According to vdW-DF-C09, ZrTiBr₃Cl₃ (P31m, No. 157) has a magnetic moment per atom of 0.04 μB per atom.

According to HSE06, a 2D form of CoMoS₂Se₂ has a magnetic moment per atom of 0.17 μB per atom.

According to PW91, Mn₄N (Pm-3m, No. 221) (remark: doubtful) has a magnetic moment per atom of 0.31 μB per atom. Experimentally, it has a saturation moment per atom of 0.234 μB (ε, 77 K).

At the mBJ level, VSe (Cmcm) (at 8 GPa) shows a magnetic moment per atom of 0.00 μB per atom.

At the PBE level, K₃Mo₂Cl₉ (P6₃/mmc, No. 194) (+2.4% biaxial strain parallel to (0001)) shows a magnetic moment per atom of 0.29 μB per atom.

At the PBEsol level, SrVSn₂Si₂ (Amm2, No. 38) (cell parameters taken from SrTiSn₂Si₂) shows a magnetic moment per atom of 0.39 μB per atom.

At the LDA level, Pb₂NbRuO₆ (P4/mmm, No. 123) shows a magnetic moment per atom of 0.09 μB per atom.

According to PBE+U, Eu₂Zn₁₁Ga₆ (R-3m, No. 166) has a magnetic moment per atom of 0.00 μB per atom.

According to rSCAN, CoFe (R-3m, No. 166) (remark: doubtful: it relaxed to a cell whose proportions differ from the given one's by over 8%) has a magnetic moment per atom of 2.34 μB per atom. Experiment gives Fe0.5Co0.5 (Pm-3m) a saturation moment per atom of 2.42 μB (magnetization).

At the PBE level, Co₄N (Pm-3m, No. 221) (under +3.38% shear between [001] and [110]) shows a magnetic moment per atom of 1.27 μB per atom.

According to PBEsol, Ba₂CoSi₂O₇ (P-42₁m, No. 113) (under +3% shear between [110] and [001]) has a magnetic moment per atom of 0.25 μB per atom.

According to PBE+U, PtFeBO4 (Pnma) has a magnetic moment per atom of 0.00 μB per atom.

At the PBE level, CoPt (Pm-3m) shows a magnetic moment per atom of 1.13 μB per atom. In the lab, CoPt (L1_0, P4/mmm) shows a saturation moment per atom of 0.95 μB (sample only partially ordered, neutron diffraction).

At the PBE level, a 2D form of CrTe₂ (uniaxial Δa/a_0 = -0.8%, with a the shortest lattice vector) shows a magnetic moment per atom of 0.80 μB per atom.

According to PBEsol, TiVO₄ (P2₁/m, No. 11) (-2% strain applied along the [010] axis) has a magnetic moment per atom of 0.17 μB per atom.

According to r²SCAN+rVV10, A-type Gd₂O₃ has a magnetic moment per atom of 2.80 μB per atom.